First-principles data

According to r²SCAN, Gd2Pd6In (P-3m1) has an atomic volume of 19 Å³ per atom. According to r²SCAN, Ru3RhCo6 (P3m1) (+1.5% uniaxial strain along [1-100]) (remark: doubtful) has an atomic volume of 12 Å³ per atom. According to PET-OMAD-S (machine-learned potential), HgMg2Te3 (Imm2) has an atomic volume of 34 Å³ per atom. Measurements on C4H10F4GeS2 (P21/c) at ambient pressure find a volume of 10.28 Å³/atom (120 K, diffraction). At the rVV10 level, C4H10F4GeS2 (P21/c) (at 3 GPa) shows an atomic volume of 9 Å³ per atom. At the rev-vdW-DF2 level, alpha-N (Pa-3) (remark: doubtful: the pseudopotential, basis or grid may have caused an error) shows an atomic volume of 21 Å³ per atom. At the SG4 level, HfFr2F6 (P-3m1) shows an atomic volume of 21 Å³ per atom. According to HISS, BiPdRh (P4/nmm) has an atomic volume of 18 Å³ per atom. According to r²SCAN, Co15AgSn4 (P4/mmm) (remark: doubtful) has an atomic volume of 13 Å³ per atom. At the r²SCAN level, Al3Rh4Mg (Cmmm) shows an atomic volume of 13 Å³ per atom. According to r²SCAN, PbSrGe2O6 (Fm-3m) (+0.75% uniaxial deformation along [111]) has an atomic volume of 11 Å³ per atom. As measured, NiSe2 (Pa-3) has a volume of 17.67 Å³/atom (diffraction). According to HSE06+D3(BJ), NiSe2 (P63mc) has an atomic volume of 17 Å³ per atom. According to GGA-PBEsol, La6GeTe3S2 (C2/m) (+1.2% uniaxial deformation along [010]) has an atomic volume of 29 Å³ per atom. According to PET-OMAD-S (machine-learned potential), ScAgSeS (R3m) has an atomic volume of 20 Å³ per atom. According to r²SCAN, Pd6TaSc (Amm2) has an atomic volume of 15 Å³ per atom. According to GGA-PBEsol, SnCdPb3Te5 (R3m) (R3m chemical order, 29% hetero-pairs) has an atomic volume of 32 Å³ per atom. According to GGA-PBEsol, Pt7Mn (I4/mmm) (+1.5% uniaxial deformation along [110]) has an atomic volume of 15 Å³ per atom. According to r²SCAN, Ag2CuIn2 (C2/m) (+1.5% biaxial strain in the (010) plane) has an atomic volume of 19 Å³ per atom. At the EAM (force field) level, AlAg6Co (P4/mmm) shows an atomic volume of 16 Å³ per atom. According to AM05, GaFeMnW (P4222) has an atomic volume of 12 Å³ per atom. At the MACE-MPA-0 (machine-learned potential) level, Mg2CdZnS4 (P3m1) shows an atomic volume of 23 Å³ per atom. At the WC level, Hg2CdS2Se (R3m) shows an atomic volume of 27 Å³ per atom. According to PET-OMAD-S (machine-learned potential), Ga4BSbAs4 (Imm2) has an atomic volume of 22 Å³ per atom. In the lab, GaCo2Fe (Fm-3m) shows a volume of 11.80 Å³/atom (diffraction). At the SevenNet-0 (machine-learned potential) level, L21 GaCo2Fe shows an atomic volume of 12 Å³ per atom. When unstrained NbKO3 (P4mm) is measured, the volume is 12.98 Å³/atom (diffraction). According to r²SCAN, cubic perovskite NbKO3 (-1% uniaxial deformation along [001]) has an atomic volume of 13 Å³ per atom.